At the MACE-MPA-0 (machine-learned potential) level, zinc-blende Sn0.5Ge0.5 shows an average volume per atom of 28.5 Å³/atom.
According to PET-OMat-S (machine-learned potential), orthorhombic CdSn3S3Te (space group Pmm2, orthorhombic) has an average volume per atom of 26.3 Å³/atom.
According to PW91, SrGa2 (space group P6/mmm) has an elastic stiffness c13 of 16.94 GPa, an elastic stiffness c33 of 60.79 GPa, an elastic stiffness c44 of 24.76 GPa, a Poisson's ratio (Hill) of 0.194, an aggregate compressional wave velocity VP of 4.151 km/s and a vt (polycrystal) of 2.557 km/s.
At the MACE-MPA-0 (machine-learned potential) level, RbScOSe (space group Pmm2) (remark: doubtful: it relaxed to a cell whose proportions differ from the given one's by over 8%) shows a frequency of the lowest Γ-point optical mode (negative values denote imaginary frequencies) of 64.88 cm^-1.
Experimentally, TaNO (C2/m) has a volume of 13.51 Å³/atom (diffraction). According to r2SCAN meta-GGA, monoclinic TaNO (space group C2/m, monoclinic) has an average volume per atom of 13.5 Å³/atom.
At the DFT (PBE) level, orthorhombic ordered Ti0.5Hf0.5WSi2 (space group Pmm2, orthorhombic) (remark: doubtful: it includes the strain energy of another functional's geometry) shows a formation energy of -0.22 eV per atom.
According to MACE-MPA-0 (machine-learned potential), orthorhombic Cu3ZnO4 (space group Imm2, orthorhombic) has an average volume per atom of 11.2 Å³/atom.
According to r2SCAN meta-GGA, trigonal CdHg3Zn2O6 (space group P3m1, trigonal) has a crystal density of 8.515 g/cm^3, an average distance from each atom to its closest neighbor of 2.076 Å, a lattice parameter a of 3.425 Å, a c of 18.06 Å and an average O-site bond length (4 nearest neighbors) of 2.166 Å.
Experiment gives CuInS2 (I-42d) a highest zone-centre phonon of 328 cm⁻¹ (infrared spectroscopy). At the DFT (PBEsol) level, hexagonal copper indium disulfide (CuInS2) (space group P63/mmc, hexagonal) (remark: without LO-TO splitting) shows a top zone-centre optical mode of 445 cm^-1.
Experimentally, Ti0.5Hf0.5O2 (orthorhombic, Pbcn) has an optical gap of 3.42 eV (film, annealed, indirect allowed transition, XPS Hf:Ti 0.38:0.62, optical absorption). At the DFT-LDA level, orthorhombic ordered Ti0.5Hf0.5O2 (space group Pmma, orthorhombic) shows a calculated band-gap energy of 3.68 eV.
At the DFT (PBE) level, NiSi2 (space group Fm-3m) (+1.2% uniaxial strain along [001]) (remark: without LO-TO splitting) shows a top zone-centre optical mode of 321 cm^-1.
According to DFT (PBE), NaYBi6 (space group P4/mmm) (at 3 GPa) has an electronic DOS in a window of about ±0.2 eV centered on the Fermi energy of 0.453 states/eV per atom.
At the DFT (PBE) level, SC16 copper monobromide (at 6 GPa) shows a frequency of the lowest Γ-point optical mode (negative values denote imaginary frequencies) of 35.41 cm^-1.
At the DFT (PBE) level, rhombohedral TiMo2Si2C5 (space group R3m, rhombohedral) (uniaxial [1-100] strain of +3%) shows an average volume per atom of 12.1 Å³/atom.
In experiments on unstrained BeO (P63mc), the band gap is 10.6 eV. According to DFT (PBEsol), wurtzite beryllium monoxide (uniaxial [11-20] strain of +3%) has a calculated band-gap energy of 7.23 eV.
At the PBE+U level, orthorhombic CsRbVF7 (space group Pmmn, orthorhombic) shows a formation energy of -2.98 eV per atom.